D024 Pt₃Hf by r²SCAN → mean atomic volume 16.1 A^3/atom; vs lab value: volume = 15.83 Å³/atom (diffraction)